Simulation summary

Calculations on a free-standing 2D crystal of SnPbO2 (space group P4/nmm) (1 layer) with PBE+D3(BJ) yield an average nearest-neighbor distance ⟨dNN⟩ of 2.281 angstrom, a vertical distance between the top and bottom atoms of 2.407 angstrom and a lattice constant a of 3.907 angstrom.
Calculations on zinc germanium nitride (space group R3m) with PBE yield an elastic stiffness coefficient c33 of 288.2 GPa and an elastic stiffness coefficient c44 of 67.73 GPa.
With PBEsol, we obtain for the C54 titanium disilicide (001) surface (space group Fddd) (4.3 Å film) a surface energy of 2.07 J m⁻².
With LDA, we obtain for Mo2WC3 (space group P-6m2) an elastic stiffness coefficient c33 of 953.8 GPa and an elastic stiffness coefficient c44 of 298.4 GPa.
With SevenNet-l3i5 (machine-learned potential), we obtain for CdGePAs (space group R3m) an E_f of -0.03 eV per atom.
With PBE+D3(BJ), we obtain for Hg substituting for In in InGaSe2 (space group P-6m2) (1 in 8) a ΔE_sub of 1.12 eV.
Calculations on the ordered PbSe0.5Te0.5 (100) surface (space group C2/m) (7.2 Å film) with PBEsol yield a valence band maximum below the vacuum level of 4.15 eV.
Measurements on Ga0.25Al0.75N (alloy, P63mc) find a band gap of 5.2 eV (film, doped, 295 K, photoluminescence). With PBE0@PBE, we obtain for a neutral gallium-on-aluminum antisite defect in ordered Ga0.25Al0.75N (space group P-43m) (32-atom cell) a computed maximum bandgap in the neighbourhood of the Fermi energy of 5.249 eV and a computed gap between the highest occupied and lowest unoccupied levels of 5.249 eV.
Calculations on a free-standing 2D crystal of ordered WS1.5Se0.5 (space group Cm) (2 layers) with rev-vdW-DF2 yield an average nearest-neighbor distance ⟨dNN⟩ of 2.435 angstrom, a vertical distance between the top and bottom atoms of 9.621 angstrom and an average layer spacing d_avg of 6.311 angstrom.
With PBE, we obtain for the Al3Ga2P3As2 (100) surface (space group Imm2) (4.0 Å film) a CBM depth below vacuum of 3.65 eV.
With PBEsol, we obtain for the ordered Hf0.5Zr0.5 (10-10) surface (space group R-3m) (4.5 Å film) an average nearest-neighbor distance ⟨dNN⟩ of 2.942 angstrom, a slab thickness d between the centres of the outermost atoms of 2.731 angstrom and a separation of the closest pair of atoms of 2.898 angstrom.
With PBEsol+D3(BJ), we obtain for Zn4Cd2S3Te3 (space group Cm) (remark: doubtful: it includes the strain energy of another functional's geometry) an E_f of -0.47 eV per atom.
Calculations on CdZr3 (space group Pm-3m) with PBEsol yield an atomic volume of 21.1 Å³ per atom.
Experiment gives CdF2 (Fm-3m) an ionisation energy of 11.7 eV (photoemission threshold, UPS). Calculations on the cubic cadmium(II) fluoride (111) surface (19.0 Å film) with LAK yield a valence band maximum below the vacuum level of 8.76 eV.
Experiment gives bulk LiI (Fm-3m) a band gap of 6.0 eV. With LDA, we obtain for the NaCl-type lithium iodide (110) surface (8.4 Å film) a computed lowest direct band-gap energy E_dir of 3.583 eV.
Calculations on the rock-salt cesium chloride (001) surface (space group Fm-3m) (3.4 Å film) with PBEsol yield a CBM depth below vacuum of 1.16 eV.